compound	space group	case	measured	method	remark	result
RuSi4P4	P1	Te substituting for P (site 4 of 4), 1 in 24	-	optB88-vdW	doubtful: it includes the strain energy of another functional's geometry	substitution energy 2.6 eV
Ga2Al2PAs3	Pmm2	neutral H interstitial, 32-atom cell, from the pure elements	-	SevenNet-0 (machine-learned potential)	-	formation energy 0.7 eV
Heusler ErPd₂Sn	-	-	ordered moment 5.7 μB (for Er, rare-earth Mössbauer spectroscopy)	PBEsol	-	density of states within about 0.2 eV of the Fermi level 2.290 states/eV per atom; mean Fermi velocity 1.439 10⁵ m/s; spin polarisation near the Fermi level -80.56 %; largest spin moment on one atom 2.604 μB
Mn7 O12 Y1	Im-3	neutral Mn vacancy (VMn) (4-fold site), simulation box of 40 atoms	-	r2SCAN	not the ground state	density of states within about 0.4 eV of the Fermi level 0.173 states/eV per atom; spin polarisation near the Fermi level 99.96 %; net spin moment of the cell 49 μB; largest spin moment on one atom 3.654 μB